## Ni5Ag3 (Cmmm)
HSE12s results
remark: doubtful: it relaxed to a cell whose proportions differ from the given one's by over 8%
density of electronic states g(E) within roughly 0.2 eV on either side of the Fermi level: 0.279 states/eV per atom
spin polarisation of the electronic states near the Fermi level: -7.74 %
largest local magnetic moment (spin contribution): 1.057 μ_B

## δ-AuSn (P6_3/mmc)
r²SCAN results
stiffness matrix element C13: 61.45 GPa
stiffness matrix element C33: 156.7 GPa
stiffness matrix element C44: 25.41 GPa
isotropic Poisson ratio (VRH): 0.378
polycrystalline P-wave velocity: 3.194 km/s
transverse sound velocity v_t of the polycrystalline aggregate: 1.415 km/s
lab value: Poisson's ratio 0.3 (hexagonal, resonance)

## Hf5C4N (Immm)
PBEsol results
bulk modulus B: 256 GPa

## Nb4TiSe8Te2 (P3m1)
LAK results
density of electronic states g(E) within roughly 0.4 eV on either side of the Fermi level: 0.512 states/eV per atom

## C20H12N4S4 (C2/c)
PBEsol+D3(BJ) results
remark: doubtful: it includes the strain energy of another functional's geometry
E_f: 0.03 eV atom⁻¹

## BaZrNi2Sb2 (R3m)
PBEsol results
density of electronic states g(E) within roughly 0.2 eV on either side of the Fermi level: 0.343 states/eV per atom

## ScTi3Si2 (Fmm2)
r²SCAN-L results
remark: doubtful: it includes the strain energy of another functional's geometry
E_f: -0.57 eV atom⁻¹

## TaCu2Al5 (I4/mmm), P = 6 GPa
HISS+SOC results
volume: 13.9 Å^3/atom